DFT results

Task: estimate the DFT (r2SCAN) result for the (10-12) surface of ScZrFe3Ge in P63mc.
Answer: surface energy 2.03 J m⁻²

Task: estimate the r²SCAN+rVV10 result for the (101) facet of AgHg6AlTe8 in P-42m, #111.
Answer: surface energy 0.36 J m⁻²

Q: What does DFT (r2SCAN) give for CoPd5ZnS2 in I-4m2?
A: The compression modulus is 121 GPa.

Task: estimate the DFT (r2SCAN) result for InRhTiO5 in P21/c.
Answer: D_calc 6.39 g/cm3, decomposition energy (negative if stable) 83 meV per atom and atomisation energy per atom 5.36 eV per atom

Q: What does hybrid DFT (HSE06) give for Ba4Sr2Sn3Tc3O18 in P4/mbm, #127?
A: The calculated bandgap energy is 2.12 eV.

Task: estimate the DFT (r2SCAN) result for fluorite-type PtSn2 in Fm-3m.
Answer: ΔE_f -0.44 eV per atom

Task: estimate the HSE06+D3 result for PtGa2SiS6 in P42/m, #84.
Answer: magnetization M 0.00 μB per atom

Task: estimate the DFT (r2SCAN) result for CaB2O4 in P21/c, #14.
Answer: D_calc 3.33 g/cm3, decomposition energy (negative if stable) 28 meV per atom and atomisation energy per atom 6.60 eV per atom
In the lab, CaB2O4 (II, Pccn) shows a density of 2.885 g/cm³ (high-pressure form made at 12-15 kbar).

Q: What does DFT (r2SCAN) give for Ba2PtSiO6 in R-3m, #166?
A: The D_calc is 7.62 g/cm3, the decomposition energy (negative if stable) is 171 meV per atom and the atomisation energy per atom is 5.47 eV per atom.

Q: What does r²SCAN+rVV10 give for HfRu2Te6 in Pnnm?
A: The D_calc is 8.48 g/cm3, the decomposition energy (negative if stable) is 194 meV per atom, the atomisation energy per atom is 4.31 eV per atom and the density of states at the Fermi level is 0.40 per eV per atom.

Task: estimate the r²SCAN+rVV10 result for Rh2WO7 in Pc, #7 (remark: the magnetic order is undecided).
Answer: maximum local moment m_max 0.42 μB, saturation magnetisation μ_0M_s 0.15 T, spin polarization ratio at the Fermi energy (absolute value) 9 % and energetic preference for ferromagnetism over the lowest-lying alternative ordering 0.0 meV per magnetic atom

Q: What does DFT (r2SCAN) give for Ta4W in I4/m, #87?
A: The ΔE_f is -0.05 eV per atom.

Q: What does HSE06+D3 give for SnNbF6 in C2/m, #12?
A: The calculated bandgap energy is 2.58 eV.

Task: estimate the r²SCAN+rVV10 result for Rh2S3 in R-3c, #167.
Answer: ΔE_f -0.64 eV per atom
Experiment gives Rh2S3 (Pbcn) a formation enthalpy of -260 kJ/mol (298 K, thermochemical tables).

Task: estimate the DFT (r2SCAN) result for NiZrN2 in Cmcm, #63.
Answer: D_calc 6.78 g/cm3, atomisation energy per atom 5.92 eV per atom and density of states at the Fermi level 0.309 per eV per atom

Task: estimate the DFT (r2SCAN) result for the (10-17) facet of SrYMgZr2N5 in R3m, #160 (remark: may be polar).
Answer: surface energy 1.41 J m⁻²

Q: What does r²SCAN+rVV10 give for Ag3AlP2 in P1, #1?
A: The D_calc is 6.11 g/cm3, the decomposition energy (negative if stable) is 74 meV per atom, the atomisation energy per atom is 3.57 eV per atom and the density of states at the Fermi level is 0.15 per eV per atom.

Q: What does r²SCAN+U give for MgFeInO4 in P21/m, #11?
A: The maximum local moment m_max is 3.79 μB, the saturation magnetisation μ_0M_s is 0.00 T and the energetic preference for ferromagnetism over the lowest-lying alternative ordering is -90.9 meV per magnetic atom.

Q: What does r²SCAN+U+rVV10 give for Ag2VO(SO4)2 in Cc, #9?
A: The shear modulus G is 18 GPa and the E is 47 GPa.

Task: estimate the DFT (r2SCAN) result for SrMo2O6 in P-1, #2 (remark: the magnetic order is undecided).
Answer: magnetization M 0.00 μB per atom

Q: What does r²SCAN+rVV10 give for CuTiSe2 in P3m1, #156?
A: The D_calc is 5.77 g/cm3, the atomisation energy per atom is 4.45 eV per atom and the density of states at the Fermi level is 0.119 per eV per atom.

Q: What does r²SCAN+rVV10 give for MgZnNiPtS4 in Pc, #7?
A: The magnetization M is 0.00 μB per atom.

Q: What does DFT (r2SCAN) give for GdIn2O4 in P21/m, #11?
A: The ΔE_f is -2.38 eV per atom.

Q: What does DFT (r2SCAN) give for K2CoO3 in C2/m, #12?
A: The ΔE_f is -1.47 eV per atom.